Calculated properties

Task: estimate the DFT (PBEsol) result for the point defect Ga_Sn in CuCrSnS4 (Imma) (on 1 of 4 sublattice sites).
Answer: lattice parameter a 6.946 Å, b-axis length 7.185 Å, c lattice constant 10.09 Å, average nearest-neighbor distance at the 6-coordinate dopant site 2.450 Å and relative change in volume per atom -1.811 %

Q: What does PBE+D3(BJ) give for tetragonal SnO?
A: The lattice parameter a is 3.835 Å, the c lattice constant is 4.731 Å, the density is 6.431 g/cm³, the average nearest-neighbor distance is 2.241 Å and the average interlayer distance d is 4.731 Å.
Experiment gives it a = 3.796 Å (litharge type (B10)) and a density of 6.446 g/cm³ (tetragonal).

Q: What does DFT (PBEsol) give for the neutral point defect V_Ti (next to 12 Co, 2 Nb and 2 Ti) in Ti3NbCo8 (P-4m2) (24-atom simulation cell, with respect to the elemental phases)?
A: The formation energy E_f is 2.98 eV.

Task: estimate the HSE06 hybrid DFT result for Ge2SnSiO8 (Pmmm).
Answer: calculated bandgap energy 3.42 eV

Q: What does PBE+D3(BJ) give for a sheet of HfPtS4 (P2/m) (3 layers) (remark: doubtful: the cells may differ in a second way, such as a distortion that only some of them made, so their differences needn't come from the stated change)?
A: The E_vac − E_VBM is 6.02 eV.

Q: What does DFT (PBEsol) give for ScGa2Al3N6 (Cm)?
A: The density is 4.249 g/cm³, the average nearest-neighbor distance is 1.916 Å, the lattice parameter a is 5.491 Å, the b-axis length is 9.539 Å, the c lattice constant is 5.526 Å and the β angle of the conventional unit cell is 109.3 °.

Task: estimate the PET-OMat-S (machine-learned potential) result for Pt3PdSi2 (C222).
Answer: Voigt–Reuss–Hill shear modulus 45.72 GPa, polycrystalline Young's modulus (Hill) 126.8 GPa and Poisson's ratio from the Hill-averaged bulk and shear moduli 0.386

Task: estimate the DFT (PBEsol) result for the neutral point defect Al_La in LaAlSi (I41md) (30-atom simulation cell, with respect to the elemental phases).
Answer: formation energy E_f 3.91 eV

Task: estimate the DFT (PBE) result for WS2 (P63/mmc).
Answer: electron band mass 0.50 m_0

Task: estimate the PBE+D3(BJ) result for a neutral S vacancy (site 1 of 4) in WMo3S8 (Pmm2) (24-atom cell).
Answer: mean outward NN displacement Δr around the defect -0.026 Å and maximum change in position of a host atom 0.039 Å

Task: estimate the DFT (PBE) result for HfTiN2(110) (P4/mmm) (d_slab = 8.8 Å).
Answer: density of states within about 0.2 eV of the Fermi energy 0.454 states/eV per atom

Q: What does SevenNet-0 (machine-learned potential) give for SrBaPbF6 (P3m1)?
A: The Voigt–Reuss–Hill shear modulus is 26.29 GPa, the polycrystalline Young's modulus (Hill) is 69.15 GPa, the maximum zone-centre vibrational frequency of the computational cell is 316.0 cm-1, the mixing enthalpy with respect to P-3m1 SrBa2F6 and P-3m1 SrPb2F6 is 2.793 meV/atom, the Poisson's ratio from the Hill-averaged bulk and shear moduli is 0.315 and the longitudinal wave speed cL in a polycrystal is 4.225 km s⁻¹.

Task: estimate the rigid-ion Morse (force field) result for SiGe3O8 (P3m1) (remark: doubtful: the cell and its end members may not have kept one structure).
Answer: mixing enthalpy with respect to P63/mmc SiO2 and P63/mmc GeO2 10.47 meV/atom

Q: What does MACE-MPA-0 (machine-learned potential) give for In substituting for Pb in PbSnSe2 (R-3m) (1 in 7)?
A: The substitutional energy is 0.32 eV.

Task: estimate the DFT (PBE) result for the neutral point defect Ga_i in Ga2Al5 (R-3m) (28 atoms/cell).
Answer: maximum change in position of a host atom 1.273 Å

Q: What does DFT (PBE) give for Pt2GeSi (Pmn21) (remark: doubtful: it includes the strain energy of another functional's geometry)?
A: The ΔEf is -0.53 eV per atom.

Task: estimate the HSE06@PBE result for the (110) surface of rock-salt BaSe (Fm-3m) (9.3 Å film).
Answer: E_vac − E_VBM 4.54 eV
As measured, BaSe (cubic, Fm-3m) has an ionisation energy of 4.7 eV (298 K, photoelectric threshold).

Q: What does HSE06@PBE give for Mg4SnSiO8 (F-43m)?
A: The calculated widest DOS gap near the Fermi level EF is 4.766 eV and the calculated energy gap between occupied and unoccupied states is 4.766 eV.

Q: What does MACE-MPA-0 (machine-learned potential) give for chalcopyrite MgSiP2 (I-42d)?
A: The average volume per atom is 21.2 Å³/atom.
Measurements on MgSiP2 (I-42d) find a volume of 20.65 Å³/atom (diffraction).

Q: What does MACE-MPA-0 (machine-learned potential) give for BaSr2Ca15 (C2/m)?
A: The K0 is 16 GPa.

Task: estimate the PBE0@PBE result for the point defect Cl_O (site 1 of 2) in Cs3TaO8 (I-42m) (on 1 of 16 sublattice sites).
Answer: calculated energy gap between occupied and unoccupied states 3.520 eV, net spin magnetic moment per cell 1 Bohr magnetons and maximum site-projected spin moment 0.308 Bohr magnetons

Task: estimate the r2SCAN meta-GGA result for the point defect As_S in Cd3S2Se (I4/mmm) (doped with 10% arsenic).
Answer: lattice parameter a 3.933 Å, c lattice constant 16.63 Å, average nearest-neighbor distance at the 6-coordinate dopant site 2.784 Å and relative change in volume per atom 0.789 %

Task: estimate the PET-MAD-S 1.6 (machine-learned potential) result for Mg2Zn2HF7 (Cm).
Answer: average volume per atom 11.0 Å³/atom

Q: What does r2SCAN meta-GGA give for MnCo2(0001) (P-3m1) (d_slab = 17.8 Å) (remark: doubtful: it includes the strain energy of another functional's geometry)?
A: The surface energy γ is 2.41 J/m².